Calculated properties

crystal & symmetry & system & observed & theory & remark & result \\
\hline
BaSrTa2N2S4 & I4mm & - & - & DFT-PBEsol & - & V/N 19.5 Å^3/atom \\
B3 beryllium sulphide & - & at a pressure of 1.5 GPa & BeS (ZnS type, F-43m) at ambient pressure: density = 2.36 g/cm³; BeS (sphalerite, F-43m) at ambient pressure: a = 4.865 Å (298 K) & DFT-r2SCAN & - & lattice parameter a 4.844 Å; ρ 2.400 g cm⁻³; ⟨dNN⟩ 2.098 Å; minimum distance from S to its nearest neighbors 2.098 Å; largest S–ligand distance in the first coordination shell 2.098 Å; volumetric change -1.483 % \\
CaSeO4 & I41/amd & - & CaSeO4 (phase not stated): formation enthalpy = -1112.1 kJ/mol (powder, 298 K, solution calorimetry) & vdW-DF-cx & doubtful: it includes the strain energy of another functional's geometry & heat of formation -1.77 eV/atom \\
Hg₃ZnS₄ & R3m & - & - & DFT-r2SCAN & - & lowest optical-branch frequency at the BZ center (negative for an imaginary mode) 17.95 cm-1 \\
Rh₂Pt₅Ni & I4/mmm & - & - & DFT-r2SCAN & - & V/N 14.4 Å^3/atom \\
MoAu & P21/m & - & - & DFT-r2SCAN & without LO-TO splitting & highest phonon wavenumber at q = 0 (without LO–TO splitting) 265 cm-1 \\
Pb₃Sn₃Si₂ & P3m1 & - & - & DFT (LDA) & - & density of states N(E) averaged over approximately EF ± 0.2 eV 0.175 states/eV per atom; modulus of rigidity (Hill average) 24.39 GPa; Young's modulus (Voigt–Reuss–Hill average) 62.51 GPa; second-order elastic constant C11 80.65 GPa; second-order elastic constant C12 34.96 GPa; second-order elastic constant C13 24.55 GPa \\
PdMoGe & P-62m & - & - & MACE-MPA-0 (machine-learned potential) & doubtful: it relaxed to a cell whose proportions differ from the given one's by over 8% & lowest optical-branch frequency at the BZ center (negative for an imaginary mode) 63.31 cm-1 \\
Ba2Au3Pb & Pmm2 & - & - & DFT-r2SCAN & - & lowest optical-branch frequency at the BZ center (negative for an imaginary mode) 33.23 cm-1 \\
Cd₃MgTe₄ & Amm2 & - & - & SCAN+rVV10 & - & V/N 34.1 Å^3/atom \\
Hf2SnPtS8 & C2/m & - & - & DFT-r2SCAN & - & heat of formation -1.09 eV/atom \\
SrAgBr6 & P-1 & - & - & PET-OMAD-S (machine-learned potential) & - & heat of formation -1.01 eV/atom \\
CuAu-ordered CuAlSe2 & P-4m2 & +1.6% uniaxial strain along [110] & unstrained CuAlSe2 (chalcopyrite, I-42d): density = 4.69 g/cm³ (298 K) & HSE06+D3 & - & lattice parameter a 3.898 Å; c-axis length 5.701 Å; ρ 4.764 g cm⁻³; ⟨dNN⟩ 2.460 Å; minimum distance from Cu to its nearest neighbors 2.460 Å; largest Cu–ligand distance in the first coordination shell 2.792 Å \\
CoLuH₆ & R-3m & under biaxial strain of +2.25% in the (0001) plane & - & PET-OMAD-S+D3(BJ) (machine-learned potential) & - & V/N 6.9 Å^3/atom \\
zircon-type LuPO4 & I41/amd & - & thermal conductivity = 11.97 W/(m K) (polycrystal, 98% dense, 293 K, from thermal diffusivity and specific heat) & PET-MAD-S 1.6+D3(BJ) (machine-learned potential) & - & directionally averaged lattice thermal conductivity κL at 300 K 13.08 W/(m·K); lattice contribution to the thermal conductivity normal to the c axis at 300 K 11.30 W/(m·K); c-axis κ_lat at 300 K 16.64 W/(m·K); average lattice thermal conductivity of the isotopically pure crystal at 300 K 13.10 W/(m·K) \\
In2AlP2Sb & P3m1 & - & - & DFT (LDA) & - & density of states N(E) averaged over approximately EF ± 0.2 eV 0.053 states/eV per atom \\
Co2ZnGe2 & P-3m1 & - & - & PET-OMat-S (machine-learned potential) & - & bulk modulus 135 GPa \\
La₂CaTe₃ & P-3m1 & sheared by +1.8% between the [0001] and [1-100] axes & - & OFR2 & - & density of states N(E) averaged over approximately EF ± 0.2 eV 0.466 states/eV per atom; energy relative to the unstrained structure 1.450 meV per atom; shear stress σs 0.812 GPa \\
cubic titanium monocarbide & - & [110] axis strained uniaxially by +1% & - & MEAM (force field) & without LO-TO splitting & highest phonon wavenumber at q = 0 (without LO–TO splitting) 702 cm-1 \\
SiO2 & P-3m1 & - & SiO2 (rutile (stishovite), P42/mnm): highest zone-centre phonon = 967 cm⁻¹ (Raman scattering) & rVV10 & without LO-TO splitting & highest phonon wavenumber at q = 0 (without LO–TO splitting) 807 cm-1 \\
SnGe₂SiTe₈ & P-4 & - & - & DFT-r2SCAN & doubtful & mean high-frequency relative permittivity 8.656; polarization-averaged long-wavelength refractive index 2.942 \\
Al₃PtTa₂ & P3m1 & - & - & DFT-PBEsol & - & V/N 16.3 Å^3/atom \\
ZnNiCo₂N & P4/mmm & - & - & DFT-HSE06 & - & second-order elastic constant C13 98.24 GPa; second-order elastic constant C33 323.9 GPa; second-order elastic constant C44 66.95 GPa; largest single-site spin moment (m_max) 1.637 μ_B; VRH Poisson's ratio 0.312; polycrystalline P-wave velocity 5.804 km s⁻¹ \\
KCl₂ & C2/m & - & - & DFT-HSE06 & - & V/N 33.8 Å^3/atom \\